formula, space group, case, theory, remark, result, lab value
tetragonal LaTi2Ga4, No. 139, -, r2SCAN, -, mean atomic volume 19 A^3/atom, -
trigonal B3PAsSb, No. 156, -, PBEsol, -, average electron effective mass 0.31 m_e, -
Sc2Co3Ga, R-3m, -, PBEsol, -, ΔHf -0.5 eV/atom, -
Ga2Si2O7, C2/m, on the lattice of In2Si2O7, DD-r2SCANH, -, theoretical bandgap 5.2 eV, -
cubic SrAu2, No. 227, -, revTPSS, -, mean atomic volume 22 A^3/atom, SrAu2 (Imma): volume 24.15 Å³/atom (diffraction)
B2 PdCu, Pm-3m, -0.5% biaxial strain in the (111) plane, MEAM (force field), -, lowest zone-center optical phonon frequency (negative if imaginary) 172.3 cm-1, -
tetragonal BaNi2Ga2, No. 139, -, SevenNet-0 (machine-learned potential), -, mean atomic volume 19 A^3/atom, -
orthorhombic NbPd2, No. 71, "biaxial ε∥ = -2%, (100) plane", r2SCAN, without LO-TO splitting, top zone-centre optical mode 212 cm-1, -
GaAl4N2P3, I-4m2, -0.8% biaxial strain in the (001) plane, TPSS, -, theoretical bandgap 0.0 eV, -
cubic TaRu3B, No. 221, -, HSE06, -, "near-Fermi-level density of states (DOS, window half-width ≈ 0.2 eV) 0.189 states/eV per atom", -
ZrZnAlIn, Pmmm, -, r2SCAN, -, "near-Fermi-level density of states (DOS, window half-width ≈ 0.4 eV) 0.251 states/eV per atom; highest Γ-point phonon frequency of the simulation cell 314.6 cm-1; enthalpy of mixing ΔH_mix from the P4/mmm end members ZrZnAl2 and ZrZnIn2 26.02 meV atom⁻¹", -
orthorhombic Ga3AlN2As2, No. 42, -, PBEsol, -, mean atomic volume 16 A^3/atom, -
Hf2Nb2In, I4/mmm, -, BEEF-vdW, -, "near-Fermi-level density of states (DOS, window half-width ≈ 0.4 eV) 0.897 states/eV per atom", -
orthorhombic GeO, No. 29, -, BEEF-vdW, -, ΔHf -1.3 eV/atom, "GeO (phase not stated): formation enthalpy -262 kJ/mol, or -1.36 eV/atom (298 K)"
cubic BAs, F-43m, "+2% biaxial strain in the (110) plane, other dimensions held", LDA, -, theoretical bandgap 1.0 eV, "unstrained BAs (zincblende, F-43m): band gap 1.83 eV (single crystal, UV-Vis transmission)"
tetragonal Nb3WMo4, No. 123, -, r2SCAN, -, ρ(300 K) 5 μΩ·cm, -
tetragonal BaPt2In2, No. 139, at p = 3 GPa, r2SCAN, -, "near-Fermi-level density of states (DOS, window half-width ≈ 0.2 eV) 0.548 states/eV per atom", -
orthorhombic Cd3SeTe2, No. 44, -, MS-B86bl, -, ΔHf -0.5 eV/atom, -
BaSnF6, Fm-3m, -0.8% biaxial strain in the (001) plane, PBEsol+D3, without LO-TO splitting, top zone-centre optical mode 586 cm-1, -
orthorhombic In3SbTe2, No. 71, at p = 0.5 GPa, LDA, without LO-TO splitting, top zone-centre optical mode 138 cm-1, -
Sr2SiO4, I4/mmm, -, PET-OMat-S (machine-learned potential), without LO-TO splitting, top zone-centre optical mode 591 cm-1, -
trigonal InGa3PSb3, No. 156, -2% uniaxial strain parallel to [1-100], PET-OMAD-S (machine-learned potential), -, mean atomic volume 27 A^3/atom, -
rhombohedral In3AlP3Sb, No. 160, -, r2SCAN, -, a-axis lattice constant 8.403 Å; lattice parameter c 10.38 Å; density 4.600 g/cm3; mean nearest-neighbour distance 2.501 Å, -
Pb3Sn2SeTe4, I4mm, -, r2SCAN+rVV10, -, ΔHf -0.4 eV/atom, -